Computed values

PET-OMat-S (machine-learned potential) run on KErTe2 (space group R-3m) finished: mean atomic volume = 35.6 Å³ per atom [measured: volume = 34.06 Å³/atom (diffraction)]
SOGGA run on AgCuAlInTe4 (space group I-4) finished: mean atomic volume = 29.4 Å³ per atom
GGA-PBEsol run on tetragonal BaMgGa (space group P4/nmm) finished: mean atomic volume = 29.4 Å³ per atom
r²SCAN run on NaAcPb2SeS3 (space group Imm2) finished: mean atomic volume = 27.6 Å³ per atom
HSE06 run on orthorhombic Mg₂HgHf₃Ti₃Ag₃ (space group Cmm2) finished: mean atomic volume = 19.3 Å³ per atom
SOGGA11 run on CuGa3P2S2 (space group P-4m2) finished: mean atomic volume = 19.6 Å³ per atom
HSE06+D3 run on monoclinic ordered W₀.₅Mo₀.₅S₂ (space group Cm) finished: mean atomic volume = 17.8 Å³ per atom
r²SCAN run on tetragonal Fe₆ZnGe (space group P4/mmm) finished: mean atomic volume = 12.0 Å³ per atom